Computed values

AlMnB (space group C2/m, monoclinic) ((001)-plane biaxial strain: +2.4%) was studied in PET-OMat-S (machine-learned potential), where its E_strained − E_unstrained equals 9.673 meV per atom and its average in-plane normal stress (+ tensile, − compressive) equals 5.994 GPa. Hf3Sc2N4 (space group P-3m1, trigonal) was studied in PET-OMat-S (machine-learned potential), where its C44 equals 108.6 GPa, its Poisson's ratio (Voigt–Reuss–Hill average) equals 0.234, its polycrystalline longitudinal elastic wave velocity v_l equals 6.052 km s⁻¹, its aggregate shear-wave velocity V_S equals 3.568 km s⁻¹ and its Debye temperature from elastic constants equals 501.9 K. TaNbV2O6 (space group R3) was studied in PBEsol, where its electronic DOS in a window of about ±0.2 eV centered on the Fermi energy equals 0.438 states/eV per atom, its spin polarization around the Fermi energy equals -11.95 % and its max. atomic spin moment m_s equals 1.693 μB. Within PET-OMat-S (machine-learned potential), La12PdAuIn4 (space group P-62m) is found to have a V/N of 32.3 Å3/atom. MnZn2PN4 (space group Amm2, orthorhombic) was studied in PBEsol+DMFT, where its largest long-lived d-shell local moment in the paramagnetic state equals 3.912 μB and its highest instantaneous on-site magnetic moment of the d electrons equals 4.019 μB. Ga8As7Sb (space group I-42m) was studied in PBEsol (remark: doubtful: the gap is so narrow that the bands may be inverted), where its effective mass of electrons equals 0.02 m_e. Within PET-OMat-S (machine-learned potential), GaZnMg (space group P63/mmc, hexagonal) (remark: without LO-TO splitting) is found to have an ω_max(Γ) of 249 cm-1. TaZr3Si2 (space group P-3m1, trigonal) was studied in HSE06, where its electronic DOS in a window of about ±0.2 eV centered on the Fermi energy equals 0.353 states/eV per atom. Al6In2As7P (space group P3m1, trigonal) was studied in PET-OMat-S (machine-learned potential), where its bulk modulus K equals 64 GPa. BaAg2ZnPb (space group Imm2) was studied in PET-MAD-S 1.6 (machine-learned potential), where its formation energy equals -0.29 eV atom⁻¹. Y2SeO6 (space group I-42m) (-3% biaxial strain in the (110) plane) was studied in TPSSh, where its theoretical VBM–CBM gap equals 4.82 eV. Within AM05, Zn4PbTe5 (space group I4/mmm, tetragonal) is found to have a theoretical VBM–CBM gap of 0.00 eV. MgCa3Si6 (space group Pm, monoclinic) was studied in MACE-MPA-0 (machine-learned potential) (remark: doubtful: it relaxed to a cell whose proportions differ from the given one's by over 8%), where its V/N equals 24.1 Å3/atom. Nb2Hf3N5 (space group C2/m, monoclinic) was studied in rev-vdW-DF2, where its theoretical VBM–CBM gap equals 0.00 eV. Within HSE06, CuScGaTe4 (space group P222) is found to have a theoretical VBM–CBM gap of 0.00 eV. C2N2Se4 (space group P21/c, monoclinic) was studied in HISS, where its theoretical minimum direct energy gap equals 3.252 eV. C14H8Fe2N6O4S4 (space group P-1, triclinic) was studied in LDA, where its max. atomic spin moment m_s equals 1.647 μB. Fe5Si7 (space group I4mm, tetragonal) ((001)-plane biaxial strain: -2%) was studied in PBEsol+DMFT, where its largest long-lived d-shell local moment in the paramagnetic state equals 0.387 μB, its highest instantaneous on-site magnetic moment of the d electrons equals 1.666 μB and its ratio of the quasiparticle effective mass to the band mass equals 1.456. Ga2CoHf (space group Cmcm, orthorhombic) was studied in PBEsol+DMFT, where its largest long-lived d-shell local moment in the paramagnetic state equals 0.114 μB, its highest instantaneous on-site magnetic moment of the d electrons equals 1.397 μB and its ratio of the quasiparticle effective mass to the band mass equals 1.202. Lu4CSeS (space group Imma, orthorhombic) was studied in PBEsol, where its volumetric mass density equals 9.225 g/cm3, its ⟨d_NN⟩ equals 2.481 Å, its unit-cell edge length a equals 7.362 Å, its unit-cell parameter b equals 10.64 Å, its c-axis lattice parameter equals 7.561 Å and its average distance from the Lu site to its first coordination shell equals 2.585 Å. Within r2SCAN, V3RhPt4 (space group Amm2) (at 4 GPa) is found to have an electronic DOS in a window of about ±0.2 eV centered on the Fermi energy of 0.971 states/eV per atom. Within r2SCAN, ScMnIr4 (space group F-43m) (on the lattice of ScMnNi4) is found to have a ⟨d_NN⟩ of 2.516 Å and a mean Ir-site bond distance (CN = 6) of 2.381 Å. RuGe2 (space group P4/mmm) was studied in PBEsol, where its C13 equals 77.53 GPa, its C33 equals 326.9 GPa, its C44 equals 52.84 GPa, its Poisson's ratio (Voigt–Reuss–Hill average) equals 0.290, its polycrystalline longitudinal elastic wave velocity v_l equals 5.340 km s⁻¹ and its aggregate shear-wave velocity V_S equals 2.905 km s⁻¹. Within HSE06+D3, GeH3Cl (space group Cmc21, orthorhombic) (external pressure of 1 GPa) is found to have a unit-cell edge length a of 6.907 Å, a unit-cell parameter b of 5.395 Å, a c-axis lattice parameter of 8.124 Å, a volumetric mass density of 2.438 g/cm3 and a ⟨d_NN⟩ of 1.650 Å. C2H6N10O2 (space group P-1, triclinic) (external pressure of 1.5 GPa) was studied in rVV10 (remark: doubtful: two programs disagree under rVV10), where its effective mass of electrons equals 3.25 m_e. Al3InP3As (space group P3m1, trigonal) (with the lattice vectors of GaAl3P3As) was studied in GFN1-xTB (tight binding), where its C44 equals 21.22 GPa, its Poisson's ratio (Voigt–Reuss–Hill average) equals 0.353, its polycrystalline longitudinal elastic wave velocity v_l equals 5.826 km s⁻¹, its aggregate shear-wave velocity V_S equals 2.779 km s⁻¹ and its Debye temperature from elastic constants equals 333.7 K. Experiment gives C4HN5 (P21/c) a volume of 12.72 Å³/atom (200 K, diffraction). Within r2SCAN+D3(BJ), C4HN5 (space group P21/c, monoclinic) is found to have a V/N of 12.3 Å3/atom. Within r2SCAN, Zr4NbN4 (space group I4/m) (on the lattice of Ti4NbN4) is found to have a C33 of 1126 GPa, a C44 of 141.0 GPa, a Poisson's ratio (Voigt–Reuss–Hill average) of 0.314, a polycrystalline longitudinal elastic wave velocity v_l of 9.425 km s⁻¹, an aggregate shear-wave velocity V_S of 4.910 km s⁻¹ and a Debye temperature from elastic constants of 743.3 K. Within DD-r2SCANH, SnGeSi2O8 (space group Pm, monoclinic) is found to have a theoretical VBM–CBM gap of 5.61 eV. IrCaSr2O6 (space group P21/c, monoclinic) was studied in PBEsol (remark: not the ground state), where its magnetic moment equals 0.28 μB per atom. When NiCuO2 (phase not stated) is measured, the band gap is 2.4 eV (sol-gel film, grain size 115 nm). NiCuO2 (space group Pmmm, orthorhombic) (+0.5% uniaxial strain parallel to [010]) was studied in HISS, where its theoretical VBM–CBM gap equals 0.00 eV. Within MGGAC, BiYO4 (space group I41/amd, tetragonal) (with the lattice vectors of YVO4) is found to have an effective mass of electrons of 0.31 m_e.